DFT results

rVV10 run on MoSe2 (C2/m, no. 12) finished: arithmetic mean of the Voigt and Reuss shear moduli = 26.02 GPa, Young's modulus (Voigt–Reuss–Hill average) = 66.27 GPa, Poisson's ratio (Voigt–Reuss–Hill average) = 0.273
r2SCAN+D3(BJ) run on C10H8BrN3O2 (P2_1/m, no. 11) finished: hole conductivity effective mass (directional harmonic mean) = 4.796 m0
GGA-PBEsol run on La4ZnPdN4 (Cmmm, no. 65) finished: average volume per atom = 17.4 Å3/atom
rSCAN run on SnBr2 (Pnma, no. 62) (remark: doubtful) finished: hole conductivity effective mass (directional harmonic mean) = 0.833 m0
HSE run on chalcopyrite AgInS2 finished: conduction-band effective mass = 0.16 m0
optB88-vdW run on MgFeIrSn (F-43m) finished: heat of formation = -0.01 eV per atom
HSE run on ScNi3Ga2 (P6_3/mmc, no. 194) finished: DOS within ~0.4 eV of EF = 0.341 states/eV per atom, arithmetic mean of the Voigt and Reuss shear moduli = 73.10 GPa, Young's modulus (Voigt–Reuss–Hill average) = 187.4 GPa, c11 = 262.0 GPa, c12 = 110.8 GPa, c13 = 87.23 GPa
r²SCAN run on CsTiSe2 (C2/c, no. 15) (remark: doubtful) finished: conduction-band effective mass = 1.82 m0
SCAN+rVV10 run on Pb3Cl4Br2 (P-3m1, no. 164) finished: conduction-band effective mass = 0.44 m0
HSE06+D3(BJ) run on C6Al2Cl10N2S4 (P-1), at 1.5 GPa finished: average volume per atom = 19.8 Å3/atom; vs expt.: C6Al2Cl10N2S4 (P-1) at ambient pressure: volume = 22.63 Å³/atom (293 K, diffraction)
PET-MAD-S 1.6 (machine-learned potential) run on Tl2Ga2SeTe3 (Fmm2) finished: heat of formation = -0.52 eV per atom
r2SCAN+rVV10 run on CdSe (P63/mmc) finished: computed minimum direct energy gap = 0.895 eV; vs expt.: CdSe (P63mc): band gap = 1.74 eV (300 K)